First-principles data

compound & space group & system & method & remark & result & lab value \\
\hline
SrCa3Zn & Cm & - & PBEsol & without LO-TO splitting & maximum zone-center phonon frequency (no LO-TO splitting) 159 cm⁻¹ & - \\
WSSe & Pnma & free-standing 2D crystal, 2-layer stack & rev-vdW-DF2 & - & theoretical E_g (direct) 1.642 eV & WSSe (alloy, P63/mmc): optical gap = 1.77 eV (1 layer, micro-photoluminescence peak) \\
pentaniobium trisilicide & Fmmm & Mn on the Si site (Mn(Si)) (site 2 of 3), 1/12 substitution & r2SCAN+rVV10 & - & ΔE_sub 2.61 eV & - \\
Be2Re & P63/mmc & (10-10) surface, 11.3 Å film & HISS & - & electronic DOS in a window of about ±0.2 eV centered on the Fermi energy 0.295 states/eV per atom & - \\
SnZr₃Se₆Te₂ & P1 & - & rev-vdW-DF2 & - & crystal density 5.577 g/cm³; mean nearest-neighbor separation 2.710 Å; unit-cell parameter a 6.684 Å; lattice parameter b 7.732 Å; lattice parameter c 7.829 Å; average distance from Zr to its 6 nearest neighbors 2.762 Å & - \\
InZnPd₂ & P4/mmm & - & GAM & - & electronic DOS in a window of about ±0.4 eV centered on the Fermi energy 0.375 states/eV per atom & - \\
RbC (010) surface & Pnma & 7.0 Å thick film & r2SCAN & - & electron affinity 0.59 eV & - \\
FrK2NbO4 & I-42m & (100) surface, 16.2 Å film & HISS & - & theoretical band gap E_g 5.01 eV & - \\
Ruddlesden-Popper Mn₂Sr₃O₇ & - & Re on the Mn site (Re(Mn)), 1/8 substitution & PBE0 & not the ground state & theoretical E_LUMO − E_HOMO 0.000 eV; net μ_spin per cell 24 μ_B; maximum local spin moment 3.372 μ_B & - \\
NbTaLi₆O₈ & P-1 & - & HSE06 & - & theoretical band gap E_g 3.87 eV & - \\
BiAg₂BaP & P4/nmm & Mg on the Ag site (Mg(Ag)) (4-fold site), 1/16 substitution & PBEsol & doubtful & ΔE_sub -0.95 eV & - \\
Zn₅AuPd₄ & P4/mmm & - & optB88-vdW & - & electronic DOS in a window of about ±0.2 eV centered on the Fermi energy 0.267 states/eV per atom & - \\
Mo₆Ta₅Hf & Immm & neutral O interstitial (Oᵢ), 24-atom host supercell & r2SCAN & - & electronic DOS in a window of about ±0.4 eV centered on the Fermi energy 0.716 states/eV per atom & - \\
Al₅RhY & P4/mmm & Cd on the Al site (Cd(Al)) (12-fold site), doped with 2.5% cadmium & HISS & doubtful: the k-mesh, or the interpolation on it, may be too coarse & electronic DOS in a window of about ±0.4 eV centered on the Fermi energy 0.197 states/eV per atom & - \\
Al₈Mg₃Ca & P3m1 & Ge on the Al site (Ge(Al)) (site 4 of 4), 1/24 substitution & PBEsol & - & ΔE_sub -0.13 eV & - \\
InLiSi₂O₆ pyroxene & - & Al on the Si site (Al(Si)), 1/8 substitution & PBEsol & - & net μ_spin per cell 1 μ_B; maximum local spin moment 0.304 μ_B & - \\
GeSi5 & Pmn21 & (100) surface, 7.7 Å film, hydrogen-capped & LDA & - & VBM depth below vacuum 4.79 eV & - \\
TlRuTeO₆ (11-20) surface & P312 & 10.5 Å thick film & HISS & - & theoretical E_g (direct) 0.444 eV; maximum local spin moment 0.568 μ_B & - \\
Al₃Co₂Nb & P4/mmm & - & PBEsol & - & formation enthalpy -0.51 eV/atom & - \\
chalcopyrite copper aluminum diselenide & - & - & HSEsol & - & theoretical largest E_g near the Fermi energy 2.288 eV; theoretical E_LUMO − E_HOMO 2.288 eV & band gap = 2.71 eV (chalcopyrite) \\
Ca2Pd4ZnGe3 & P-4m2 & Ag substituting for Pd (site 1 of 3), 1 in 16 & PBEsol & - & electronic DOS in a window of about ±0.4 eV centered on the Fermi energy 0.508 states/eV per atom & - \\
PtSSe & R-3m & - & r2SCAN+D3(BJ) & - & atomic volume 20.2 Å3/atom & - \\
Ir₂Mg₂Sr & - & film, in (100) orientation,, ~11 Å thick, indexed on the ordered crystal's axes, outermost Ir replaced by Ru & PBEsol & - & magnetic moment 0.20 μB per atom & - \\
AlB2-type niobium diboride & - & Pd on the Nb site (Pd(Nb)), 1/8 substitution & r2SCAN & - & electronic DOS in a window of about ±0.4 eV centered on the Fermi energy 0.290 states/eV per atom & - \\